## TaWSSe3 in P3m1, +1.5% biaxial strain in the (0001) plane
revPBE results
density of states within about 0.2 eV of the Fermi level: 0.443 states/eV per atom

## CoPt₃Si₄ (cobalt platinum silicide) in I4mm
MACE-MPA-0 (machine-learned potential) results
lowest optical phonon at the zone centre (negative if imaginary): 66.49 cm⁻¹

## Al3 As1 B2 P4 in R3m
PET-MAD-S 1.6 (machine-learned potential) results
remark: without LO-TO splitting
highest zone-center phonon frequency: 707 cm⁻¹

## Hf-Co-Cu-Al compound HfCoCuAl in Pmm2, at the lattice parameters of TiCoCuAl
r2SCAN results
density of states within about 0.2 eV of the Fermi level: 0.561 states/eV per atom
mean Fermi velocity: 4.338 10⁵ m/s

## wurtzite boron phosphide, +1.5% [112̄0] uniaxial strain
PBE results
theoretical band gap: 0.9 eV
observed: unstrained BP (F-43m): band gap = 2.1 eV

## ScInSe₃ (scandium indium selenide) in Cm
MACE-MPA-0 (machine-learned potential) results
shear modulus (Hill average): 14.57 GPa
Young's modulus (Hill average): 37.21 GPa
Poisson's ratio (Hill average): 0.277
longitudinal speed of sound in a polycrystal: 3.042 km/s
transverse speed of sound in a polycrystal: 1.691 km/s
elastic Debye temperature: 189.6 K

## zinc silicon nitride (ZnSiN₂) in P6̄m2
PET-OMAD-S (machine-learned potential) results
bulk modulus: 211 GPa

## S4 Se4 Sn3 Ti1 in P3̄m1
r²SCAN+D3(BJ) results
remark: doubtful
lattice constant c: 24.09 Å

## CuZnSn₂O₆ (copper zinc tin oxide) in R3, pressure: 8 GPa
PBE results
volume: 11 Å³ per atom

## Ba₂ZrTiO₆ (barium zirconium titanium oxide) in Amm2, +1% axial strain along [100] at fixed cross-section
PBE results
hole mass (harmonic mean over directions): 1.380 m_e
energy relative to the unstrained cell: 1.013 meV/atom
uniaxial stress, positive in tension: 2.517 GPa

## Sc2Ge2Te5 in P-3m1, -0.5% uniaxial strain along [1-100]
PBEsol0 results
theoretical band gap: 1.6 eV

## RuPtInSb (ruthenium platinum indium antimonide) in Cm, -1.2% (001) biaxial strain
SevenNet-l3i5 (machine-learned potential) results
energy relative to the unstrained cell: 2.356 meV/atom
mean in-plane stress, positive in tension: -1.552 GPa

## Co-Rh-Ir-Cu compound CoRhIr₂Cu₂ in Pmm2
PBEsol results
formation energy: 0.1 eV per atom

## InGa3Al2N6 in Cm, +2% biaxial strain in the (001) plane
PBE results
longest distance from Ga to its first shell of neighbours: 2.044 Å
strain normal to the (001) plane: -1.492 %

## W₃VS₈ (tungsten vanadium sulfide) in P6̄m2, -2.25% equibiaxial strain in (0001), other strain components zero
PBE+D3(BJ) results
net magnetic moment: 0.1 μB per atom

## K₂CdHgCl₆ (potassium cadmium mercury chloride) in P4/mmm
PBEsol results
lowest optical phonon at the zone centre (negative if imaginary): -43.55 cm⁻¹